Simulation summary

In the lab, K2MnS2 (Ibam) shows an ordered moment of 2.279 μB (orthorhombic K2MnS2 type, single crystal, for Mn, 4 K, single-crystal neutron diffraction). When orthorhombic K2MnS2 (space group Ibam) is calculated with PBE (remark: not the ground state), the largest spin moment on one atom is 4.061 μB.
When a free-standing 2D crystal of TaMoSe4 is calculated with rVV10, the work function is 5.50 eV.